First-principles data

tantalum niobium nitride (Ta2NbN3) in Ima2, No. 46 by MACE-MPA-0 (machine-learned potential) => average volume per atom 11.4 Å³ per atom
Al-Ni compound Al2Ni in P-3m1, No. 164 by EAM (force field) => average volume per atom 13.4 Å³ per atom
Pt2Au in C2/c by PET-OMat-S (machine-learned potential) => average volume per atom 16.3 Å³ per atom
cubic nickel diphosphide by DFT (PBEsol) => average volume per atom 13.1 Å³ per atom [experimental value: NiP2 (C2/c): volume 14.59 Å³/atom (diffraction)]
magnesium zinc oxide (MgZnO2) in Cmmm, No. 65 by PET-OMAD-S (machine-learned potential) => average volume per atom 12.4 Å³ per atom
Ni-Cd-Al compound NiCdAl4 in C2/m, No. 12 by WC => average volume per atom 17.8 Å³ per atom
rock-salt magnesium selenide in Fm-3m, No. 225 by revTPSS => average volume per atom 20.6 Å³ per atom
gold indium telluride (AuInTe2) in P3m1, No. 156 by MACE-MPA-0 (machine-learned potential) => average volume per atom 36.0 Å³ per atom